Highest zone-center phonon (calculated without LO-TO splitting): theory against experiment

### ZnNi(CN)4 (P42/mcm)
| source | value | notes |
|---|---|---|
| DFT (r2SCAN) | 2273 cm⁻¹ | calculated |
| PET-OMat-S (machine-learned potential) | 2255 cm⁻¹ | calculated |
| lab | 2214 cm⁻¹ | powder, Raman spectroscopy |

### K2ReH9 (P-62m)
| source | value | notes |
|---|---|---|
| DFT (r2SCAN) | 2077 cm⁻¹ | calculated |
| lab | 1994 cm⁻¹ | powder, Raman spectroscopy |

### CrSBr (Pmmn)
| source | value | notes |
|---|---|---|
| rVV10 | 341.1 cm⁻¹ | calculated |
| vdW-DF-cx | 366.3 cm⁻¹ | calculated |
| r2SCAN+rVV10 | 362 cm⁻¹ | calculated |
| rev-vdW-DF2 | 353.1 cm⁻¹ | calculated |
| lab | 367.5 cm⁻¹ | orthorhombic layered, single crystal, Raman scattering |

### Ba2CuGe2O7 (P-421m)
| source | value | notes |
|---|---|---|
| r2SCAN+U | 827 cm⁻¹ | calculated |
| DFT (r2SCAN) | 821 cm⁻¹ | calculated |
| lab | 844 cm⁻¹ | single crystal, 7 K, polarized infrared reflectivity |
| lab | 838 cm⁻¹ | single crystal, 300 K, polarized infrared reflectivity |

### BN (F-43m)
| source | value | notes |
|---|---|---|
| DFT (PBEsol) | 1047 cm⁻¹ | calculated |
| PBE0 | 1082 cm⁻¹ | calculated |
| DFT (PBE) | 1026 cm⁻¹ | calculated |
| DFT (LDA) | 1068 cm⁻¹ | calculated |
| DFT (r2SCAN) | 1043 cm⁻¹ | calculated |
| lab | 1056 cm⁻¹ | zinc blende (cubic), Raman scattering |

### cubic SiP2O7 (Pa-3)
| source | value | notes |
|---|---|---|
| DFT (PBE) | 1305 cm⁻¹ | calculated |
| HSEsol | 1392 cm⁻¹ | calculated |
| hybrid DFT (HSE06) | 1378 cm⁻¹ | calculated |
| DFT (LDA) | 1355 cm⁻¹ | calculated |
| DFT (r2SCAN) | 1362 cm⁻¹ | calculated |
| lab | 1234 cm⁻¹ | cubic, polycrystal, Ag mode, Raman spectroscopy |

### rhombohedral CrBr3
| source | value | notes |
|---|---|---|
| PBE0 | 313 cm⁻¹ | calculated |
| hybrid DFT (HSE06) | 312 cm⁻¹ | calculated |
| DFT (PBE) | 290 cm⁻¹ | calculated |
| DFT (r2SCAN) | 302 cm⁻¹ | calculated |
| DFT (LDA) | 305 cm⁻¹ | calculated |
| lab | 278 cm⁻¹ | rhombohedral BiI3 type, single crystal, Raman spectroscopy |

### ε-FeSi
| source | value | notes |
|---|---|---|
| DFT (r2SCAN) | 488.8 cm⁻¹ | calculated |
| hybrid DFT (HSE06) | 493.2 cm⁻¹ | calculated |
| DFT (PBE) | 465.9 cm⁻¹ | calculated |
| r2SCAN0 | 437 cm⁻¹ | calculated |
| DFT (PBEsol) | 481.5 cm⁻¹ | calculated |
| lab | 454 cm⁻¹ | cubic B20, single crystal, 4 K, far-infrared reflectivity |
| lab | 436 cm⁻¹ | cubic B20, Raman scattering |
| lab | 466 cm⁻¹ | cubic, single crystal, 20 K, infrared reflectivity with Kramers-Kronig analysis |